Computed values

## Al1 Au2 Mg1 (P63/mmc), neutral magnesium self-interstitial, 32-atom cell
r2SCAN results
average DOS within approximately ±0.4 eV of the Fermi level: 0.220 states/eV per atom

## CaHCl (P63/mmc)
PW91 results
remark: doubtful: it includes the strain energy of another functional's geometry
enthalpy of formation: -1.64 eV/atom
observed: CaHCl (P4/nmm): formation enthalpy -504.2 kJ/mol (at 298 K)

## Y3Sc4InN8 (Pmmm), neutral N vacancy (next to 4 Sc and 2 Y), 32-atom cell, from the pure elements
PBE results
remark: doubtful: it includes the strain energy of another functional's geometry
defect formation energy: 3.76 eV

## Cd1 Na2 S4 Sn1 (I-42m), (001) face, 13.1 Å film
PBE results
IP: 6.07 eV